Within vdW-DF2, AlPtCoRh (Pmmm) (↑↑ spin arrangement) (remark: doubtful: it relaxed to a cell whose proportions differ from the given one's by over 8%) is found to have a volume of 14.8 Å³ per atom.

In experiments on CB4Cl6O (R3m) at ambient pressure, the volume is 22.69 Å³/atom (292 K, diffraction). CB4Cl6O (R3m) (at 1 GPa) was studied in r2SCAN+D3(BJ), where its volume equals 19.7 Å³ per atom.

CdZn2Se3 (Cmc21) was studied in HSE06, where its volume equals 25.0 Å³ per atom.

Within MACE-MPA-0 (machine-learned potential), Al3Co6MoNb2 (P4/mmm) is found to have a volume of 12.8 Å³ per atom.

Na4ZnMgSi2Se8 (Amm2) (pressure: 3 GPa) was studied in PBEsol, where its volume equals 24.7 Å³ per atom.

In the lab, C6H18SSi2 (C2/c) at ambient pressure shows a volume of 10.43 Å³/atom (100 K, diffraction). Within HSE06+D3, C6H18SSi2 (C2/c) (pressure: 4 GPa) is found to have a volume of 8.0 Å³ per atom.

Ni5Co2Fe3 (P3m1) was studied in EAM (force field), where its volume equals 11.2 Å³ per atom.

Pd7Ge3Si (P-6m2) was studied in PBEsol, where its volume equals 15.1 Å³ per atom.

Within PET-OMat-S (machine-learned potential), Al5NiCoRu3 (P4mm) is found to have a volume of 12.9 Å³ per atom.

Ti6Sc2N (Fm-3m) (+3% [001] uniaxial strain) was studied in PBEsol, where its volume equals 16.4 Å³ per atom.

Zn4HfGeO8 (C2/m) was studied in SevenNet-l3i5+D3(BJ) (machine-learned potential), where its volume equals 11.3 Å³ per atom.

Within r2SCAN, PdAuBaGe2 (I-4m2) is found to have a volume of 22.1 Å³ per atom.

Ti5In4Ga (P4/mmm) was studied in r2SCAN, where its volume equals 18.3 Å³ per atom.

In experiments on NaNiO2 (C2/m), the volume is 9.98 Å³/atom (diffraction). Within MACE-MPA-0 (machine-learned potential), monoclinic sodium nickel dioxide is found to have a volume of 10.3 Å³ per atom.

When PuSb (Fm-3m) is measured, the volume is 30.39 Å³/atom (diffraction). Within MACE-MPA-0 (machine-learned potential), plutonium antimonide (PuSb) (P4/mmm) is found to have a volume of 26.7 Å³ per atom.

Within PBEsol, MoNiMn2O6 (R3) (pressure: 2 GPa) (remark: doubtful) is found to have a volume of 9.6 Å³ per atom.

CrMo5N6 (C2/m) was studied in r2SCAN, where its volume equals 9.9 Å³ per atom.

Within r2SCAN, CdAgY2 (P4/mmm) is found to have a volume of 24.9 Å³ per atom.

Cd2Zn3STe4 (R3m) was studied in r2SCAN, where its volume equals 29.2 Å³ per atom.

Within r2SCAN, SrNa4CSe (P-6m2) is found to have a volume of 24.4 Å³ per atom.

Lu3Si7 (Cmmm) was studied in r2SCAN+SOC, where its volume equals 17.4 Å³ per atom.

Within r2SCAN, SnPb4S3Se2 (I4/mmm) is found to have a volume of 27.5 Å³ per atom.

1T-silicon ditelluride (-2.4% [1-100] uniaxial strain) was studied in HSE06+D3(BJ), where its volume equals 25.2 Å³ per atom.

Within PBEsol, WNb11 (Immm) (pressure: 5 GPa) is found to have a volume of 16.9 Å³ per atom.